Computed values

Formula, Symmetry, Theory, Formation energy [eV/atom], experimental value
CsI3, R-3m, DFT (LDA), -1.34, "CsI3 (Pnma): formation enthalpy -361.9 kJ/mol (298.15 K, National Bureau of Standards evaluation of measurements)"